Simulation summary

With DFT (PBE), we obtain for TiSnS$_4$ (titanium tin sulfide) in Cmmm a DOS near E$_F$ (about ±0.2 eV) of 0.130 states/eV per atom.

With AM05, we obtain for the Pd-Au-Sn compound Pd$_3$Au$_3$Sn$_2$ in R$\bar{3}$m a DOS near E$_F$ (about ±0.2 eV) of 0.374 states/eV per atom.

Calculations on Fe4Co3Ni in Im-3m with MEAM (force field) yield a lowest ω$_{opt}$(Γ) (< 0 if imaginary) of 62.34 1/cm.

Calculations on Ca$_2$In$_2$O$_5$ (calcium indium oxide) in Ima2 ((001)-plane biaxial strain: +1%, cell clamped out of plane) with DFT (PBE) yield a total energy per atom referenced to zero strain of 2.178 meV per atom and a half-trace of the in-plane stress tensor (compression negative) of 2.373 GPa.

With rev-vdW-DF2, we obtain for cotunnite-type tin(II) chloride (remark: doubtful) a m$_e$* of 0.90 m_e.

With MACE-MPA-0 (machine-learned potential), we obtain for BaSrZr2O6 in Pmm2 (+1.5% biaxial strain in the (001) plane, other dimensions held) a total energy per atom referenced to zero strain of 7.364 meV per atom and a half-trace of the in-plane stress tensor (compression negative) of 4.979 GPa.

With DFT (PBE), we obtain for copper peroxide (CuO$_2$) in Fd$\bar{3}$m (ε$_{biax}$ = +1% in the (001) plane) a DOS near E$_F$ (about ±0.4 eV) of 0.769 states/eV per atom, a spin polarization around the Fermi energy of 60.23 %, a highest spin moment of any atom of 0.313 μB, a total energy per atom referenced to zero strain of 0.040 meV per atom and a half-trace of the in-plane stress tensor (compression negative) of 0.432 GPa.

Calculations on Si$_4$Ge$_3$Sn in P3m1 with SCAN yield a DOS near E$_F$ (about ±0.2 eV) of 0.059 states/eV per atom.

With MACE-MPA-0 (machine-learned potential), we obtain for B2 TiPd in Pm-3m (remark: without LO-TO splitting) a highest phonon wavenumber at q = 0 (without LO–TO splitting) of 132 1/cm.

With PBEsol+SOC, we obtain for HfZr$_3$O$_8$ (hafnium zirconium oxide) in P$\bar{4}$m2 a calculated minimum direct energy gap of 4.087 eV.

Calculations on MgSiAs2 in Pna21 (on the lattice of MgSiP2) with r2SCAN+D4 yield a m$_e$* of 0.48 m_e.

With r2SCANh, we obtain for GeZr$_2$SiO$_8$ in Cmmm (Cmm2 configuration, 80% heteroatomic pairs) a calculated band gap of 2.77 eV.

Calculations on titanium monocarbide (TiC) in P$\bar{6}$m2 with MACE-MPA-0 (machine-learned potential) yield an average volume per atom of 10.7 Å³/atom. In the lab, TiC (Fm-3m) shows a volume of 10.13 Å³/atom (diffraction).

Calculations on SiGe in P-3m1 (+0.8% biaxial strain in the (11-20) plane) with DFT (PBE) yield an ε$_⊥$ (normal to the (11$\bar{2}$0) plane) of -0.331 %.

With r2SCAN meta-GGA, we obtain for W$_4$VN$_5$ (tungsten vanadium nitride) in I4/m a DOS near E$_F$ (about ±0.2 eV) of 0.438 states/eV per atom, a spin polarization around the Fermi energy of 54.85 % and a highest spin moment of any atom of 2.053 μB.

With SevenNet-0 (machine-learned potential), we obtain for MoCo$_3$Si$_8$ (molybdenum cobalt silicide) in Cmmm (remark: doubtful: it relaxed to a cell whose proportions differ from the given one's by over 8%) an average volume per atom of 13.6 Å³/atom.